1. InAuSb2 [P3m1], (11-20) surface, 8.6 Å film: DFT-PBEsol calculated band gap 0.00 eV
2. InGaSe2 [P-3m1], sheet, 2 layers: DFT (LDA) calculated band gap 0.94 eV
3. Ru9Hg3B2C [P-3m1]: AM05 calculated band gap 0.00 eV
4. ordered Li<sub>2</sub>Se<sub>0.5</sub>S<sub>0.5</sub> [P4/mmm, no. 123]: WC calculated band gap 2.95 eV
5. Al2AsSb [R3m]: PBE0@PBE calculated band gap 1.58 eV
6. RuIr [C2/m], (100) surface, 17.5 Å film: DFT (LDA) calculated band gap 0.00 eV
7. SrCl<sub>2</sub> [P-62m, no. 189]: HSE06@PBE calculated band gap 6.18 eV [measured: SrCl2 (Fm-3m): band gap 7.5 eV]
8. Ti2Te3S, sheet: revPBE calculated band gap 0.00 eV
9. KLaTiO<sub>4</sub> [P4/nmm, no. 129]: DFT-HSE06 calculated band gap 4.12 eV [measured: band gap 4.09 eV (powder)]
10. Sn4Si3GeO16 [Pmm2]: HSE06@PBE calculated band gap 3.52 eV
11. sphalerite-type CdTe(110) slab, 7.0 Å film: DFT-PBE calculated band gap 1.45 eV [measured: bulk CdTe (sphalerite, F-43m): band gap 1.5 eV (at Γ)]
12. SnPt3S8 [P-3m1]: DFT-HSE06 calculated band gap 0.84 eV
13. α-SnO, 2D slab, 2 layers: DFT (LDA) calculated band gap 1.04 eV [measured: SnO (P4/nmm): optical gap 4.2 eV (nanostructure, 1 layer, electron energy-loss onset)]
14. WS2 [P63/mmc], sheet, 4 layers: PBE+D3(BJ) calculated band gap 1.06 eV [measured: WS2 (monolayer, P63/mmc): optical gap 1.97 eV (monolayer, photoluminescence)]
15. AgAuSn(100) slab [I4mm, no. 107], 9.2 Å film: DFT-PBEsol calculated band gap 0.00 eV
16. ZrO<sub>2</sub>(100) slab [C2/m, no. 12], 19.0 Å film: revPBE calculated band gap 4.34 eV [measured: bulk ZrO2 (phase not stated): band gap 5.8 eV (indirect)]
17. CdTeMoO<sub>6</sub> [P-42<sub>1</sub>m, no. 113], 2D slab, 2 layers: HSE06@PBE calculated band gap 4.53 eV [measured: bulk CdTeMoO6 (tetragonal, P-421m): band gap 3.59 eV]
18. OsSe<sub>2</sub>, (001) slab, about 9 Å thick, with S for the outermost Se: DFT-PBE calculated band gap 0.27 eV
19. LaLuY<sub>2</sub>N<sub>3</sub>F<sub>3</sub> [Pm, no. 6]: DFT-r2SCAN calculated band gap 1.90 eV
20. wurtzite MgTe [P63mc], (11-20) surface, 20.5 Å film: HSE06@PBE calculated band gap 3.37 eV [measured: bulk MgTe (β, wurtzite, P63mc): band gap 3.49 eV (direct)]
21. zincblende HgTe(110) slab, 14.0 Å film: HSEsol calculated band gap 0.82 eV [measured: bulk HgTe (F-43m): band gap 0.0 eV (300 K)]
22. Tl2CdSnTe4 [I-42m]: DFT-PBE calculated band gap 0.43 eV
23. LiI [Fm-3m], (110) surface, 6.3 Å film: RPBE calculated band gap 3.21 eV [measured: bulk LiI (NaCl structure, Fm-3m): band gap 6.1 eV]
24. Sb2Ge3O9 [P63/m]: HSE06@PBE calculated band gap 4.42 eV
25. HfO<sub>2</sub>, (100) slab, about 12 Å thick, with Se for the outermost O: WC calculated band gap 0.24 eV
26. InAlGa2O6 [R3]: HSE06@PBE calculated band gap 4.32 eV
27. ordered W<sub>0.5</sub>Mo<sub>0.5</sub>Se<sub>2</sub> [C2/m, no. 12], 2D slab, 2 layers: GLLB-SC calculated band gap 1.76 eV [measured: W0.5Mo0.5Se2 (monolayer, P63/mmc): optical gap 1.65 eV (monolayer, 12 K, photoluminescence)]
28. YGaAl<sub>2</sub>O<sub>6</sub> [R3, no. 146]: GW (G0W0@PBE) calculated band gap 6.08 eV
29. Li<sub>2</sub>PdH<sub>4</sub>(101) slab [I4/mmm, no. 139], 3.7 Å film: DFT (LDA) calculated band gap 2.12 eV
30. 3C-Ag(110) slab, 8.6 Å film: rev-vdW-DF2 calculated band gap 0.00 eV [measured: bulk Ag (Fm-3m): band gap 0 eV (a metal, no gap)]
31. Tl<sub>3</sub>Br<sub>2</sub>I(11-20) slab [P-6m2, no. 187], 9.1 Å film: DFT-r2SCAN calculated band gap 2.77 eV
32. LuTaS<sub>2</sub>Se<sub>2</sub> [Pm, no. 6], 2D slab, 2 layers: DFT-PBE calculated band gap 0.00 eV